Computed values

1. BaNb₂O₃ (001) (space group I4/mmm, No. 139): r²SCAN work function Φ 1.95 eV
2. SrCa(O2)2 (space group C2): r²SCAN+rVV10 magnetic moment per atom 0.00 Bohr magnetons per atom
3. MnNi₂ (110) (space group Immm, No. 71): r²SCAN surface energy per unit area 1.95 J m-2
4. YP3O9 (space group C2221): r²SCAN bulk modulus B0 82 GPa
5. Ti2Rh3GeSb3 (space group P3m1): GGA-PBEsol ΔHf -0.63 eV atom⁻¹
6. LiZr₃Ga₂N (space group Fd3̄m, No. 227): r²SCAN ΔHf -0.91 eV atom⁻¹
7. YIrO4 (space group P21/c): r²SCAN magnetic moment per atom 0.00 Bohr magnetons per atom
8. U₂SbN₂ (space group I4/mmm, No. 139): r²SCAN D_calc 11.04 g cm⁻³, decomposition energy (negative if stable) -167 meV atom⁻¹, E_coh 6.10 eV atom⁻¹, density of states at the Fermi energy 0.47 per eV per atom [measured: density 11.116 g/cm³ ((Na0.25Bi0.75)2O2Cl type, X-ray density)]
9. monoclinic GaAlO₃: HSE calculated minimum direct band gap 5.22 eV, D_calc 4.89 g cm⁻³, decomposition energy (negative if stable) 1 meV atom⁻¹ [measured: GaAlO3 (alloy, R-3c): band gap 6.45 eV (film, XPS energy-loss onset)]
10. La₂O₃ (space group R3̄m, No. 166): r²SCAN magnetic moment per atom 0.00 Bohr magnetons per atom
11. NaCa₆MnW₈O₃₂ (space group P1, No. 1): r²SCAN+U+rVV10 ΔHf -2.63 eV atom⁻¹
12. CoNi₃Si₄ (102̄) (space group P2₁/m, No. 11), treated as non-magnetic: r²SCAN surface energy per unit area 2.18 J m-2